When a Co1 Ge1 Sc2 Si1(010) slab (C2/m) (3.9 Å film) is calculated with LDA (remark: doubtful: it includes the strain energy of another functional's geometry), the surface energy σ is 2.10 J/m².
When W substituting for Hg in zinc-blende HgSe (F-43m) (1 in 16) is calculated with TM (remark: doubtful: it includes the strain energy of another functional's geometry), the substitutional energy is 2.63 eV.
We ran r²SCAN+D3(BJ) on bismuth diselenide (BiSe<sub>2</sub>) (P-1) and found that its volume is 29.4 Å³ per atom.
When Mo3 Nb2 S7 Se3 (Cm) is calculated with r²SCAN+rVV10 (remark: doubtful: it includes the strain energy of another functional's geometry), the formation enthalpy is -1.07 eV per atom.
When the (100) surface of Ag2SbF8 (C2/m) (10.0 Å film) is calculated with BEEF-vdW, the N(E) within ~0.2 eV of E<sub>F</sub> is 0.305 states/eV per atom.
We ran PBEsol on the (001) surface of SrZn (Pnma) (12.4 Å film) and found that its electron work function is 2.80 eV.
When an Al3 Co1 Cu1 Ni1(110) slab (P4mm) (6.1 Å film) is calculated with r2SCAN (remark: doubtful), the electron work function is 4.79 eV.
We ran PET-OMat-S (machine-learned potential) on an As<sub>Sc</sub> center in orthorhombic perovskite scandium aluminate (1 in 8) and found that its substitutional energy is 6.82 eV.
We ran r2SCAN on a V<sub>Ta</sub> (q = 0) center (site 3 of 5) in Nb1 Ta11 (C2/m) (36-atom cell) and found that its N(E) within ~0.4 eV of E<sub>F</sub> is 1.236 states/eV per atom.
We ran r2SCAN on a (010)-cut slab of Fe1 Li1 O6 Pb2 (about 8 Å thick (on the ordered crystal's own axes), with Zr for the outermost Pb) and found that its magnetic moment per atom is 0.30 μB per atom.
When Co1 Mn1 (P-3m1) is calculated with MEAM (force field), the volume is 11.6 Å³ per atom.
When a La<sub>Ba</sub> center in Ba1 H2 O4 Sn2 (P2<sub>1</sub>/m) (1 in 4) is calculated with GAM (remark: doubtful: the moment doesn't fit the electron count, so bands are partly filled on this k-mesh), the total magnetization of the cell is 0.696 Bohr magnetons and the largest local magnetic moment (spin contribution) is 0.127 Bohr magnetons.
We ran HSE06 on a W<sub>Al</sub> center (4-fold site) in dicalcium aluminate (Ca<sub>2</sub>Al<sub>2</sub>O<sub>5</sub>) (Ima2) (1 in 8) (remark: doubtful: two programs disagree under PBEsol) and found that its largest local magnetic moment (spin contribution) is 0.426 Bohr magnetons.
When a Ga<sub>Al</sub> center (6-fold site) in Al7 Ca3 Mg2 (C2/m) (1 in 21) is calculated with OFR2, the N(E) within ~0.4 eV of E<sub>F</sub> is 0.413 states/eV per atom.
When strontium metaniobate (SrNb<sub>2</sub>O<sub>6</sub>) (P-31m) is calculated with r2SCAN, the volume is 14.4 Å³ per atom. In experiments on SrNb2O6 (P21/c), the volume is 13.18 Å³/atom (diffraction).
When Al6As5Sb (P3m1) is calculated with r2SCAN, the lattice parameter a is 4.073 Å and the lattice constant c is 19.98 Å.